1. HfCrAs$_{2}$ [P$\bar{3}$m1]: HSEsol net magnetization 0.00 μ_B/atom
2. ordered Ga$_{0.4}$Al$_{0.6}$Sb [Cm]: HSE06 theoretical smallest direct gap 1.572 eV
3. CdGeP$_{2}$ chalcopyrite: r²SCAN formation energy per atom -0.17 eV/atom [expt.: formation enthalpy = -97.2 kJ/mol]
4. IrRu3 [Cmmm]: r²SCAN calculated density 15.01 g/cm^3, avg. NN distance r$_{NN}$ 2.682 Å, unit-cell parameter a 5.373 Å, length of lattice vector b 7.605 Å, length of lattice vector c 2.682 Å, mean bond length between the Ru site and its 12 nearest neighbours 2.686 Å
5. Au$_{6}$NbTa$_{2}$ [R$\bar{3}$m]: RPA@r2SCAN ΔE$_{mix}$ vs. P6/mmm NbAu$_{2}$ and P6/mmm TaAu$_{2}$ 1.725 meV per atom
6. NaSrRhF6 [P312]: HISS theoretical VBM–CBM gap 6.06 eV
7. Te2SeSO8 [Cm]: r²SCAN volume per atom 15.4 Å^3/atom
8. half-Heusler ScNiBi [F-43m]: PBEsol Poisson's ratio (Hill) 0.252, longitudinal wave velocity of the polycrystalline aggregate 4.518 km s⁻¹, polycrystalline shear wave velocity 2.601 km s⁻¹, θ$_{D}$^el 319.2 K
9. InZn$_{2}$Ti$_{3}$ [P4/mmm]: r2SCAN-L volume per atom 16.5 Å^3/atom
10. orthorhombic tridymite (SiO$_{2}$) [C222$_{1}$], (001) plane strained biaxially by -0.5%: PBEsol (remark: without LO-TO splitting) highest Γ-point phonon frequency 1234 cm-1 [expt.: unstrained SiO2 (rutile (stishovite), P42/mnm): highest zone-centre phonon = 967 cm⁻¹ (Raman scattering)]
11. ScGaZnO4 [R3m]: r²SCAN static dielectric constant ε$_{0}$ 14.5
12. SnCs$_{2}$Br$_{4}$I$_{2}$ [I4/mmm]: r²SCAN formation energy per atom -1.45 eV/atom